Simulation summary

* SiO2 [Fd-3m], at 3 GPa: rev-vdW-DF2 calculated smallest direct gap 7.060 eV [lab value: SiO2 (P42/mnm) at ambient pressure: optical gap = 8.75 eV (single crystal, 290 K, optical absorption threshold)]
* ordered ZnSe$_{0.5}$Te$_{0.5}$ [P2]: HSE06@PBE calculated smallest direct gap 1.294 eV [lab value: ZnSe0.5Te0.5 (alloy, F-43m): band gap = 2.12 eV]
* AlVSe4 [I-4], +2.4% biaxial strain in the (001) plane, other dimensions held: GGA-PBEsol calculated smallest direct gap 0.732 eV
* InGaN2 [Pmc21]: HSE06@PBE calculated smallest direct gap 1.570 eV [lab value: In0.5Ga0.5N (alloy, wurtzite, P63mc): band gap = 1.75 eV (film, 295 K, optical absorption)]
* ordered AgCl$_{0.5}$Br$_{0.5}$ [R$\bar{3}$m], +1.5% biaxial strain in the (0001) plane: GGA-PBE calculated smallest direct gap 0.743 eV
* cubic cesium lead tribromide [Pm$\bar{3}$m], -2.4% uniaxial strain along [111]: GW (G₀W₀@LDA) calculated smallest direct gap 2.378 eV
* SrLuGaO$_4$ [I4mm]: LDA calculated smallest direct gap 3.592 eV
* PbSiS3 [R3c]: SCAN calculated smallest direct gap 1.617 eV